According to HSE06@PBE, zinc-blende AlP (110) (slab thickness = 7.7 Å) has an ionization potential of 6.26 eV.

According to DFT-LDA, As_{Se} in rhombohedral Ga₂TeSe (No. 160) (ε_biaxial = -0.5%, strain plane (0001) in the ordered-cell basis, As doping level 7.69%) has a computed gap between filled and empty levels of 0.000 eV.

According to DFT (PBEsol), Cu3Au-type CdPt₃ (111) (slab thickness = 9.2 Å) has a surface energy of 1.46 J/m2.

At the PET-OMAD-S (machine-learned potential) level, the (11-20) surface of Cd4ZnTe5 (R3m) (9.1 Å film) shows a surface energy of 0.25 J/m2.

According to optB88-vdW, Ca substituting for Sr in SrAg2Ga (R-3m) (12.5% Ca) has a density of states within about 0.4 eV of the Fermi level of 0.472 states/eV per atom.

At the rVV10 level, cubic AlSb (110) (No. 216) (slab thickness = 6.6 Å) shows a computed smallest direct gap of 0.670 eV. Measurements on bulk AlSb (F-43m) find a smallest direct gap of 2.3 eV.

According to SevenNet-l3i5 (machine-learned potential), orthorhombic VNb (010) (No. 65) (slab thickness = 13.9 Å) has a surface energy of 1.71 J/m2.

According to r2SCAN meta-GGA, the (11-20) surface of AuCuSnBi (P3m1) (6.7 Å film) has a work function of 4.50 eV.

According to DFT (PBEsol), Au_{Pt} in tetragonal Al₂NiPt (No. 139) (site fraction 1/8) has a substitution energy of 1.42 eV.

At the PBE+D3(BJ) level, a sheet of Ga3SeS2 (C2/m) (1 layer) shows an electron affinity of 3.83 eV.

At the DFT (PBEsol) level, neutral V_{Ca} in tetragonal Cu₂CaSrO₄ (No. 123) (32 atoms per supercell, pure elements as reference) shows a formation energy of 7.63 eV.

At the HSE06+D3(BJ) level, hexagonal CdSe (101̄0) (slab thickness = 15.2 Å) shows a computed smallest direct gap of 1.880 eV. Experiment gives bulk CdSe (wurtzite, P63mc) a band gap of 1.75 eV (298 K).